Simulation summary

HSE12s predicts that trigonal PdNa2C2 in P-3m1 (-2.4% [0001] uniaxial strain) has a calculated direct band gap of 1.661 eV. As measured, unstrained PdNa2C2 (P-3m1) has a smallest direct gap of 2.09 eV (powder, diffuse reflectance).
HSE06 gives tetragonal Mg2KCsSb2 in P4mm a calculated direct band gap of 1.697 eV.